Computed values

formula & symmetry & system & theory & remark & calculated VBM–CBM gap [eV] & measured \\
\hline
B2 YIr & Pm-3m & - & r2SCAN & - & 0.00 & - \\
monoclinic In4TeSeS2 & Cm & sheet, thickness of 2 layers & r²SCAN+D3(BJ) & - & 1.53 & - \\
low cristobalite (SiO2) & - & - & PBEsol & - & 5.57 & SiO2 (amorphous, fused silica): band gap = 9.0 eV (298 K) \\
rhombohedral CdZnSeTe & R3m & - & PBE+D3 & - & 0.60 & - \\
SnPtS2Se2 & P2/m & sheet, 2 layers & HSE06@PBE & - & 1.75 & - \\
(001)-oriented monoclinic ZrO2 surface & - & thickness t = 10.4 Å & PBEsol & - & 3.53 & bulk ZrO2 (P21/c): band gap = 5.5 eV \\
trigonal PtZnSn2 & P-3m1 & - & PBEsol & - & 0.00 & - \\
orthorhombic CaHfSi2 & Amm2 & - & revPBE & - & 0.00 & - \\
β-Si3N4 & P63/m & - & HSE06@PBE & - & 5.72 & Si3N4 (amorphous): band gap = 5.0 eV (approximate value) \\
monoclinic In2AsP & Cm & - & PBE & - & 0.00 & - \\
(010)-oriented orthorhombic TiMo surface & Cmmm & thickness t = 9.2 Å & r2SCAN & - & 0.00 & - \\
(110)-oriented B1 ZnO surface & - & thickness t = 15.1 Å & HSE06 & - & 1.68 & bulk ZnO (phase not stated): band gap = 3.37 eV (direct, bulk, approximate) \\
PbSbO2Br & I4mm & - & HSE06@PBE & - & 2.31 & PbSbO2Br (alloy, I4/mmm): band gap = 2.67 eV (UV/Vis diffuse reflectance) \\
Cr2SOBr2 & - & sheet & HSE06 & - & 2.39 & - \\
(100)-oriented tetragonal GaNbO4 surface & I-4m2 & thickness t = 3.8 Å & r2SCAN & - & 4.38 & - \\
(110)-oriented cubic CdO surface & F-43m & thickness t = 9.0 Å & HSE06 & - & 1.61 & bulk CdO (Fm-3m): optical gap = 2.5 eV (direct) \\
monoclinic Na2CO3 & C2/m & - & HSE06@PBE & - & 5.67 & - \\
TiGe2O6 & C2 & (001) surface, 5.9 Å film & r²SCAN+rVV10 & - & 3.23 & - \\
KBiS2 & R-3m & - & HSE06@PBE & - & 2.09 & band gap = 1.55 eV (powder, diffuse reflectance) \\
monoclinic Ga3Al2As2P3 & Cm & - & PBE & doubtful: the cell isn't fully relaxed & 1.43 & - \\
2H-SnS2 & P-3m1 & - & HSE06@PBE & - & 2.04 & band gap = 2.2 eV (CdI2 type, berndtite) \\
hexagonal Ga2TeSe & P6_3mc & - & HSE06@PBE & - & 0.87 & GaTe0.5Se0.5 (alloy, monoclinic, C2/m): band gap = 1.8 eV (nanostructure, photoluminescence) \\
2H-WTe2 & P6_3/mmc & sheet, thickness of 4 layers & HSE06@PBE & - & 1.30 & WTe2 (1T', 6-layer polytype): band gap = 0.06 eV (quantum spin Hall monolayer on bilayer graphene/6H-SiC, scanning tunneling spectroscopy) \\
tetragonal NaI3O8 & P-4 & - & PBE & - & 3.20 & - \\